DFT results

Crystal  Symmetry  System  experimental value  Theory  Volume [Å³ per atom]
CaSrHf2O6  Amm2  -  -  SevenNet-l3i5 (machine-learned potential)  14
ordered Ge₀.₅Si₀.₅O₂  No. 65  -  -  PW91  9
HfTiSi4  Amm2  -1.5% biaxial strain in the (001) plane  -  PET-OMat-S (machine-learned potential)  15
ordered Ga₀.₅Al₀.₂₅In₀.₂₅As₀.₇₅Sb₀.₂₅  No. 25  (010) in-plane biaxial strain of -3%  -  MACE-MPA-0 (machine-learned potential)  25
TaNi3  Fm-3m  -  TaNi3 (Pmmn): volume 12.22 Å³/atom (diffraction)  EAM (force field)  12
β-tin-type InSb  I-4m2  +1% biaxial strain in the (001) plane  unstrained InSb (F-43m): volume 33.85 Å³/atom (diffraction)  PBEsol  27
kesterite-type Cu₂Se₄SnZn  -  (001) in-plane biaxial strain of -2.25%  unstrained Cu2Se4SnZn (I-42m): volume 22.93 Å³/atom (diffraction)  PBE+D3(BJ)  23
MgO₇Zn₆  No. 12  -  -  PBEsol  10